A lithium dopant on a zinc site (Li_Zn) in β-brass (CuZn) (No. 221) (dopant: Li, 12.5%) was studied in r2SCAN, where its lattice constant a equals 2.920 Å, its mean distance from the doped site to its 8 nearest neighbours equals 2.527 Å and its change in volume per atom equals -0.303 %. Within PBE, a gallium dopant on a tin site (Ga_Sn) in Sr2HfSnO6 (No. 87) (1 out of 4) is found to have a lattice constant a of 5.760 Å, a lattice constant c of 8.255 Å, a mean distance from the doped site to its 6 nearest neighbours of 2.037 Å and a change in volume per atom of -0.877 %. A germanium dopant on an aluminum site (Ge_Al) in CoAgAl2 (No. 123) (doped with 6.25% germanium, biaxially strained by -2.4% in the ordered crystal's own (001) plane) was studied in PBEsol, where its lattice constant a equals 2.786 Å, its lattice constant c equals 6.988 Å, its mean distance from the doped site to its 4 nearest neighbours equals 2.404 Å and its change in volume per atom equals 0.495 %. Within r2SCAN+D3(BJ), SnPtS2Se2 (No. 156) is found to have a lattice constant a of 3.683 Å and a lattice constant c of 11.37 Å. An antimony dopant on a tungsten site (Sb_W) (site 1 of 3) in TaW3S4Se4 (No. 156) (1 out of 9) was studied in PBE+D3(BJ), where its lattice constant a equals 3.291 Å, its lattice constant c equals 24.75 Å, its mean distance from the doped site to its 6 nearest neighbours equals 2.721 Å and its change in volume per atom equals 2.156 %. Li2SrGeS4 (No. 121) (+0.8% biaxial strain in the (001) plane) was studied in LDA, where its lattice constant a equals 6.505 Å and its lattice constant c equals 7.510 Å. In the lab, unstrained Li2SrGeS4 (I-42m) shows a = 6.542, c = 7.751 Å (293 K, diffraction). Within PBEsol, chalcopyrite ZnGeAs2 is found to have a lattice constant a of 5.660 Å and a lattice constant c of 11.20 Å. As measured, it has a = 5.672, c = 11.153 Å (chalcopyrite, 298 K). W2Ge3 (No. 139) was studied in PBEsol, where its lattice constant a equals 3.233 Å and its lattice constant c equals 14.30 Å. La substituting for Cd in wurtzite CdO (P63mc) (1 in 18) was studied in PBEsol, where its lattice constant a equals 3.696 Å, its lattice constant c equals 5.552 Å, its mean distance from the doped site to its 4 nearest neighbours equals 2.293 Å and its change in volume per atom equals 0.778 %. As substituting for Se in MgZnSSe (Pmm2) (1 in 8) was studied in PBE, where its lattice constant a equals 3.967 Å, its lattice constant b equals 4.071 Å, its lattice constant c equals 5.795 Å, its mean distance from the doped site to its 4 nearest neighbours equals 2.539 Å and its change in volume per atom equals 0.191 %. Within PBE, a silicon dopant on a germanium site (Si_Ge) in B20 CoGe (No. 198) (1 out of 16) is found to have a lattice constant a of 4.623 Å, a mean distance from the doped site to its 13 nearest neighbours of 2.629 Å and a change in volume per atom of -0.842 %. Hf2CrN3 (P-3m1) was studied in PBE, where its lattice constant a equals 3.169 Å and its lattice constant c equals 7.395 Å. InAlO3 (No. 155) was studied in r2SCAN, where its lattice constant a equals 5.185 Å and its lattice constant c equals 13.60 Å. Sn substituting for Al in Ba2AlTaO6 (P4/mmm) (1 in 4) was studied in PBEsol, where its lattice constant a equals 4.032 Å, its lattice constant c equals 8.032 Å, its mean distance from the doped site to its 6 nearest neighbours equals 2.082 Å and its change in volume per atom equals 1.767 %. Within r2SCAN, AgPS3 (No. 12) is found to have a lattice constant a of 11.24 Å, a lattice constant b of 6.996 Å, a lattice constant c of 7.064 Å, a density of 3.526 g/cm³, a mean distance to the nearest neighbour of 2.149 Å and a β of the conventional cell of 127.2 °. In the lab, it shows a = 11.21, b = 6.998 Å (X-ray diffraction, on the paper's own axes). Within PBEsol, ordered In0.25Al0.75Sb (No. 38) is found to have a lattice constant a of 4.426 Å, a lattice constant b of 8.846 Å and a lattice constant c of 12.49 Å.